Calculations on natalyite (NaVSi2O6) with SCAN yield a m_spin(V) of 1.50 μB. With BEEF-vdW, we obtain for ferroelectric LiNbO3 in R3c, rhombohedral a B0 of 102 GPa. As measured, LiNbO3 (R3c) has a bulk modulus of 112 GPa. Calculations on Nd3Ga3Ge2O10S3 in P-62c, hexagonal with revTPSS yield an atomic volume of 15.4 A^3/atom. With RPBE, we obtain for europium iron garnet (Eu3Fe5O12) an atomic volume of 12.8 A^3/atom. Experimentally, it has a volume of 12.20 Å³/atom (diffraction). Calculations on filled skutterudite PrFe4P12 with rVV10 yield an atomic volume of 14.6 A^3/atom. In experiments on it, the volume is 14.03 Å³/atom (diffraction). With DFT (r2SCAN), we obtain for Cs4Ge(P2Se6)2 in Pca2_1, orthorhombic a lattice parameter a of 14.726 Å, a b lattice parameter of 7.750 Å and a c-axis length of 25.006 Å. Experiment gives Cs4Ge(P2Se6)2 (Pca21) a = 14.327, b = 7.62, c = 24.63 Å (293 K, diffraction, on the paper's own axes). Calculations on BaGa4Se7 in Pc, monoclinic (after r2SCAN+rVV10 structural relaxation) with evGW0 yield a calculated band gap Eg of 3.24 eV. In the lab, it shows a band gap of 2.64 eV. Calculations on Bi2WO6 in Pca21 with PBE+D3 yield a lattice parameter a of 5.493 Å, a b lattice parameter of 16.566 Å and a c-axis length of 5.493 Å. Experiment gives Bi2WO6 (Pca21) a = 5.437, b = 16.43, c = 5.458 Å (diffraction, on the paper's own axes). With BLYP, we obtain for FeSO4 in Pnma, orthorhombic a m_spin(Fe) of 3.30 μB. As measured, FeSO4 (CrVO4 type, Cmcm) has an ordered moment of 4.1 μB (for Fe). With r2SCANh, we obtain for PrScO3 in Pnma, orthorhombic (remark: 4f levels left out) a calculated minimum direct band gap of 5.83 eV. Experiment gives it a band gap of 4.74 eV. With RPBE, we obtain for La4FeSb2Se10 in Pbcm a lattice parameter a of 15.949 Å, a b lattice parameter of 8.107 Å and a c-axis length of 14.001 Å. In the lab, La4FeSb2Se10 (Pbcm) shows a = 15.596, b = 7.869, c = 13.96 Å (293 K, diffraction, on the paper's own axes). With AM05, we obtain for inverse spinel Fe3O4 a lattice parameter a of 8.266 Å. In the lab, it shows a = 8.39 Å (spinel, 298 K). Calculations on Sr2Nb2O7 in Cmc2_1, orthorhombic with r2SCANh yield a calculated band gap Eg of 4.05 eV. When it is measured, the band gap is 3.87 eV (layered perovskite, powder, UV-vis diffuse reflectance spectroscopy). With r2SCAN+D3, we obtain for LiBa4Ta3O12 in P6_3mc, hexagonal a lattice parameter a of 5.779 Å and a c-axis length of 19.070 Å. In experiments on it, a = 5.802, c = 19.085 Å (8H perovskite). With HSEsol, we obtain for tetragonal TbPO4 a lattice parameter a of 6.880 Å and a c-axis length of 5.995 Å. In the lab, it shows a = 6.941, c = 6.07 Å (zircon). With DFT (r2SCAN), we obtain for sylvanite (AgAuTe4) a lattice parameter a of 9.002 Å, a b lattice parameter of 4.615 Å, a c-axis length of 10.250 Å and a crystallographic angle β of 123.90 degrees. Experimentally, it has b = 4.478 Å (X-ray structure refinement, on the paper's own axes). With LAK, we obtain for orthorhombic FeSe2 an atomic volume of 21.5 A^3/atom. Experimentally, FeSe2 (Pnnm) has a volume of 16.51 Å³/atom (148 K, diffraction). Calculations on Al2W3O12 in Pbcn with PBE+U yield a heat of formation of -2.55 eV atom⁻¹. Calculations on KYbSiS4 in P2_1, monoclinic with revTPSS yield a m_spin(Yb) of 0.65 μB. Calculations on mullite-type Bi2Ga4O9 with DFT (LDA) yield an atomic volume of 12.6 A^3/atom. Measurements on Bi2Ga4O9 (Pbam) find a volume of 12.96 Å³/atom (diffraction). With r2SCAN+D3, we obtain for YCu2 in Imma, orthorhombic a heat of formation of -0.22 eV atom⁻¹. Calculations on K2CuIn3Se6 in C2/c, monoclinic (after r2SCAN+rVV10 structural relaxation) with B3LYP yield a calculated band gap Eg of 2.12 eV. With RPBE, we obtain for CsCl-type TlI in Pm-3m (remark: negative for an imaginary frequency, so the structure is unstable in this method) a transverse optical phonon frequency at the Γ point of -25.4 cm⁻¹. In the lab, it shows a zone-centre TO phonon of 53 cm⁻¹ (CsCl type, infrared absorption). Calculations on DyVO4 in I4_1/amd, tetragonal with rVV10 yield an elastic stiffness c33 of 301 GPa, an elastic stiffness c44 of 45.0 GPa and an elastic stiffness c66 of 16.7 GPa. Measurements on DyVO4 (I41/amd) find a C66 of 15 GPa. With r2SCANh, we obtain for GdScS3 in Pnma, orthorhombic (r2SCAN-optimized structure) a calculated minimum direct band gap of 2.84 eV. Experiment gives it a band gap of 2.1 eV (optical band gap). With r2SCAN+D3, we obtain for CeMoO4Cl in Pc, monoclinic (remark: D3 may have made this false) a m_spin(Ce) of 0.92 μB and a m_spin(Mo) of 0.01 μB. Calculations on hexagonal NiS with revTPSS yield a heat of formation of -0.24 eV atom⁻¹. When it is measured, the formation enthalpy is -92.8 kJ/mol, or -0.481 eV/atom (NiAs type, 298 K). With QSGW with the vertex, we obtain for rock salt PbS (after r2SCAN+rVV10 structural relaxation) a calculated band gap Eg of 0.98 eV. As measured, it has a band gap of 0.41 eV (direct). Calculations on beta-SrCN2 with optB88-vdW yield a lattice parameter a of 3.950 Å and a c-axis length of 15.185 Å. In experiments on it, a = 3.973, c = 15.028 Å (293 K, diffraction). With HSEsol, we obtain for InF3 in R-3c a calculated band gap Eg of 6.37 eV. Measurements on it find a band gap of 8.2 eV. With revPBE+D3, we obtain for YAG (Y3Al5O12) a G (polycrystalline average) of 106 GPa, an E_iso of 264 GPa, a polycrystalline Poisson's ratio ν of 0.249, an elastic stiffness c11 of 314 GPa, an elastic stiffness c12 of 106 GPa and an elastic stiffness c13 of 106 GPa. In the lab, it shows a shear modulus of 115.7 GPa (ceramic), a Young's modulus of 282 GPa, a Poisson's ratio of 0.25 (single crystal), a C11 of 333.5 GPa (garnet) and a C12 of 111 GPa (single crystal). Calculations on AgIO3 in Pca21 (on the r2SCAN+rVV10 structure) with PBE0 yield a calculated band gap Eg of 4.58 eV. As measured, it has a band gap of 3.4 eV (approximate value).